[Stillinger-Weber (force field)] Zn2HgTe3 [Imm2]: compression modulus = 48 GPa
[MACE-MPA-0 (machine-learned potential)] InAlN2 [I-42d]: mean atomic volume = 13 Å^3/atom
[PBEsol] CdZnSn2O6 [R3]: cell length a = 5.406 angstrom, cell parameter along the c axis = 14.39 angstrom, mass density = 6.993 g/cm³, mean distance to the closest neighbouring atom = 2.061 angstrom
[PBE] TiNbC2 [R-3m]: DOS within ~0.2 eV of EF = 0.320 states/eV per atom, mean carrier speed at the Fermi energy = 6.074 10⁵ m/s
[PBE] Cd2SiMoO7 [Cm]: computed electronic band gap = 2.3 eV
[r2SCAN] alane [Pnnm], (010) biaxial strain, ε = -4.5%: computed direct band gap = 4.369 eV; vs expt.: unstrained AlH3 (R-3c): optical gap 3.72 eV (powder, UV-vis diffuse reflectance absorption edge)
[PBE] Ba2ZrSnO6 [P4/mmm]: harmonic mean of the directional hole effective masses = 1.206 m0
[r2SCAN] InGa5N6 [Cm]: mean atomic volume = 12 Å^3/atom
[revPBE+D3(BJ)] Cd2HgSSe2 [I-4m2]: C33 = 60.52 GPa, C44 = 18.75 GPa, Poisson's ratio from the Hill-averaged bulk and shear moduli = 0.394, vL (polycrystal) = 3.359 km/s, polycrystalline shear wave velocity = 1.403 km/s, θD^el = 156.5 K
[PBE0+D3(BJ)-ATM] Ga2AlAs2Sb [P3m1], under uniaxial strain of +1.5% in the [11-20] direction, other dimensions fixed: computed direct band gap = 1.162 eV
[PBEsol] VAl5 [R-3c] (remark: doubtful: it includes the strain energy of another functional's geometry): enthalpy of formation = -0.2 eV/atom
[PET-MAD-S 1.6 (machine-learned potential)] In3As2Sb [P3m1]: enthalpy of formation = -0.3 eV/atom
[PBEsol] GdZnPO [R-3m], +1% strain applied along the [1-100] axis: average lateral strain = -0.262 %
[LDA] FeB-type hafnium monosilicide [Pnma], strained +3% in shear between [010] and [100]: mean distance to the closest neighbouring atom = 2.528 angstrom, d_min(Si–first shell) = 2.424 angstrom, distance from Si to its farthest first-shell neighbor = 2.851 angstrom
[MACE-MPA-0 (machine-learned potential)] BaSeO [Cc] (remark: doubtful: it relaxed to a cell whose proportions differ from the given one's by over 8%): polycrystalline shear modulus in the Voigt-Reuss-Hill approximation = 15.36 GPa, VRH Young's modulus = 40.33 GPa, Poisson's ratio from the Hill-averaged bulk and shear moduli = 0.313, vL (polycrystal) = 3.407 km/s, polycrystalline shear wave velocity = 1.778 km/s, θD^el = 198.8 K
[PBEsol] PtHgSeTe [P4/mmm], at the lattice parameters of PtPbSeTe: DOS within ~0.2 eV of EF = 0.560 states/eV per atom, mean carrier speed at the Fermi energy = 8.255 10⁵ m/s
[HSE06@PBE] GST124, atomically thin sheet (remark: doubtful: the step to a band edge, which was taken from another method's bands, may not hold here): computed electronic band gap = 1.1 eV
[PET-OMat-S (machine-learned potential)] Mg3Zn5SSe7 [Pm], (010) biaxial strain, ε = +1.5%: strain energy Es = 3.310 meV per atom, average in-plane stress (tensile positive) = 1.440 GPa
[rev-vdW-DF2] Ge4SSe2Te [Pm], +4.5% strain applied along the [001] axis: mean atomic volume = 25 Å^3/atom
[PBE] L12 AgPt3 [Pm-3m]: DOS within ~0.2 eV of EF = 0.944 states/eV per atom, Drude plasma energy ħω_p averaged over directions = 6.355 eV, orientationally averaged ρλ figure of merit = 6.876 10⁻¹⁶ Ω m²
[PBEsol] Mg3Sn [Pm-3m]: compression modulus = 46 GPa
[PBEsol] Cu2ZnTiSe4 [I-42m], at 4 GPa: harmonic mean of the directional hole effective masses = 2.866 m0
[SevenNet-0+D3(BJ) (machine-learned potential)] indium monosulfide [P-6m2]: mean atomic volume = 26 Å^3/atom; vs expt.: InS (Pnnm): volume 23.29 Å³/atom (diffraction)
[PBE+D2] PdTeSe [P3m1], (0001) biaxial strain, ε = +1.5%: DOS within ~0.2 eV of EF = 0.457 states/eV per atom